Calculated properties

[DFT-PBEsol] Zn3Pt5 in Cmmm: unit-cell edge length a = 7.344 Å, unit-cell edge length b = 7.905 Å, lattice parameter c = 3.945 Å, D_calc = 16.99 g/cm3, mean NN distance = 2.658 Å
[DFT-PBEsol] LiHTe in Pmc21, +2.25% isotropic strain within the (100) plane: unit-cell edge length a = 6.628 Å, unit-cell edge length b = 4.545 Å, lattice parameter c = 9.084 Å, D_calc = 3.290 g/cm3, mean NN distance = 2.059 Å, shortest Li–X distance (X in the first shell) = 2.811 Å
[DFT-r2SCAN] Cd5ZnBa5 in Amm2, +2% isotropic strain within the (001) plane: unit-cell edge length a = 11.78 Å, unit-cell edge length b = 6.409 Å, lattice parameter c = 10.56 Å, D_calc = 5.471 g/cm3, mean NN distance = 3.269 Å, shortest Zn–X distance (X in the first shell) = 2.835 Å
[DFT-r2SCAN] Cr2Se3 in P-31c, +1% biaxial strain in the (0001) plane: unit-cell edge length a = 6.395 Å, lattice parameter c = 11.69 Å, D_calc = 5.472 g/cm3, mean NN distance = 2.531 Å, shortest Cr–X distance (X in the first shell) = 2.525 Å, maximum first-shell bond length around chromium = 2.570 Å; vs measured: unstrained Cr2Se3 (M (monoclinic, I2/m), C2/m): density = 5.84 g/cm³ (X-ray density)
[DFT-HSE06] HfAc2N2S2 in I4/mmm: unit-cell edge length a = 4.296 Å, lattice parameter c = 15.12 Å, D_calc = 8.624 g/cm3, mean NN distance = 2.474 Å, shortest S–X distance (X in the first shell) = 2.627 Å, maximum first-shell bond length around sulfur = 2.627 Å
[DFT-r2SCAN] Al3Ga2Sc3P8 in Cmm2, -0.8% isotropic strain within the (001) plane: unit-cell edge length a = 7.850 Å, unit-cell edge length b = 7.854 Å, lattice parameter c = 11.58 Å, D_calc = 2.805 g/cm3, mean NN distance = 2.407 Å, shortest Al–X distance (X in the first shell) = 2.368 Å
[DFT-r2SCAN] SnCdS in P3m1, +1.2% isotropic strain within the (0001) plane: unit-cell edge length a = 3.941 Å, lattice parameter c = 5.399 Å, D_calc = 6.019 g/cm3, mean NN distance = 2.804 Å, shortest Sn–X distance (X in the first shell) = 2.844 Å, maximum first-shell bond length around tin = 3.088 Å
[DFT-r2SCAN] SnGeCSi5 in P222, -3% [001] uniaxial strain: unit-cell edge length a = 5.314 Å, unit-cell edge length b = 5.403 Å, lattice parameter c = 5.222 Å, D_calc = 3.808 g/cm3, mean NN distance = 2.166 Å, shortest Si–X distance (X in the first shell) = 2.019 Å
[DFT-r2SCAN] SnAg2BaSe3Te in P1, -3% isotropic strain within the (001) plane: unit-cell edge length a = 6.534 Å, unit-cell edge length b = 6.560 Å, lattice parameter c = 6.904 Å, D_calc = 5.991 g/cm3, mean NN distance = 2.665 Å, shortest Te–X distance (X in the first shell) = 2.671 Å
[DFT-r2SCAN] Ag2Au4Y in I4/mmm, +1% isotropic strain within the (001) plane: unit-cell edge length a = 7.184 Å, lattice parameter c = 5.309 Å, D_calc = 13.24 g/cm3, mean NN distance = 2.813 Å, shortest Au–X distance (X in the first shell) = 2.825 Å, maximum first-shell bond length around gold = 3.322 Å
[DFT-HSE06] MgRb2IBr3 in Immm: unit-cell edge length a = 5.403 Å, unit-cell edge length b = 5.788 Å, lattice parameter c = 17.08 Å, D_calc = 3.494 g/cm3, mean NN distance = 2.912 Å, shortest I–X distance (X in the first shell) = 2.894 Å
[DFT-PBEsol] AuIn8 in I4/mmm: unit-cell edge length a = 9.814 Å, lattice parameter c = 4.466 Å, D_calc = 8.613 g/cm3, mean NN distance = 3.146 Å
[r²SCAN+D3(BJ)] W2MoS2Se2Te2 in P3m1, -1.5% biaxial strain in the (0001) plane: unit-cell edge length a = 3.270 Å, lattice parameter c = 20.59 Å, D_calc = 8.197 g/cm3, mean NN distance = 2.545 Å, shortest W–X distance (X in the first shell) = 2.429 Å, maximum first-shell bond length around tungsten = 2.525 Å
[DFT-r2SCAN] dizirconium silicide in I4/mcm: unit-cell edge length a = 6.632 Å, lattice parameter c = 5.292 Å, D_calc = 6.008 g/cm3, mean NN distance = 2.768 Å, shortest Si–X distance (X in the first shell) = 2.646 Å, maximum first-shell bond length around silicon = 2.829 Å; vs measured: a = 6.581, c = 5.372 Å (diffraction), density = 5.99 g/cm³
[DFT-PBEsol] Co4Y2SiGe in Amm2, spin-polarized, FM: unit-cell edge length a = 3.807 Å, unit-cell edge length b = 3.885 Å, lattice parameter c = 16.48 Å, D_calc = 7.008 g/cm3, mean NN distance = 2.412 Å
[DFT-r2SCAN] Ir6VSc in P4/mmm: unit-cell edge length a = 5.494 Å, lattice parameter c = 3.846 Å, D_calc = 17.87 g/cm3, mean NN distance = 2.679 Å, shortest Sc–X distance (X in the first shell) = 2.747 Å, maximum first-shell bond length around scandium = 2.790 Å
[DFT-PBEsol] Co3RbO6 in C2/m, +1% isotropic strain within the (010) plane: unit-cell edge length a = 4.886 Å, unit-cell edge length b = 8.343 Å, lattice parameter c = 6.822 Å, D_calc = 4.403 g/cm3, mean NN distance = 1.968 Å, shortest O–X distance (X in the first shell) = 1.867 Å
[DFT-r2SCAN] GaMn2VO6 in R3, +1.6% isotropic strain within the (0001) plane: unit-cell edge length a = 5.142 Å, lattice parameter c = 13.48 Å, D_calc = 5.270 g/cm3, mean NN distance = 1.940 Å, shortest O–X distance (X in the first shell) = 1.900 Å, maximum first-shell bond length around oxygen = 2.155 Å
[DFT-r2SCAN] Ti3TaC2Ge2 in Pmm2, +1.6% [001] uniaxial strain: unit-cell edge length a = 3.038 Å, unit-cell edge length b = 5.740 Å, lattice parameter c = 6.619 Å, D_calc = 7.104 g/cm3, mean NN distance = 2.319 Å, shortest Ta–X distance (X in the first shell) = 2.230 Å
[DFT-r2SCAN] Pb7Se3Te4 in R3m: unit-cell edge length a = 4.513 Å, lattice parameter c = 77.31 Å, D_calc = 8.028 g/cm3, mean NN distance = 3.170 Å
[DFT-PBEsol] Pb3Ag2 in P63/mmc (remark: doubtful: the k-mesh, or the interpolation on it, may be too coarse): unit-cell edge length a = 4.654 Å, lattice parameter c = 13.95 Å
[r²SCAN+rVV10] In2PbCl2Br2 in C2/m, +1.2% biaxial strain in the (001) plane: unit-cell edge length a = 15.55 Å, unit-cell edge length b = 4.334 Å, lattice parameter c = 7.435 Å, D_calc = 4.839 g/cm3, mean NN distance = 2.980 Å, shortest Pb–X distance (X in the first shell) = 2.894 Å
[DFT-r2SCAN] NiAgS2 in P63/mmc, +0.75% isotropic strain within the (0001) plane: unit-cell edge length a = 3.385 Å, lattice parameter c = 14.23 Å, D_calc = 5.425 g/cm3, mean NN distance = 2.308 Å, shortest Ag–X distance (X in the first shell) = 2.372 Å, maximum first-shell bond length around silver = 2.372 Å
[DFT-PBEsol] ZrCr4Se8 in P-3m1, spin-polarized, FM: unit-cell edge length a = 7.095 Å, lattice parameter c = 5.792 Å, D_calc = 6.122 g/cm3, mean NN distance = 2.513 Å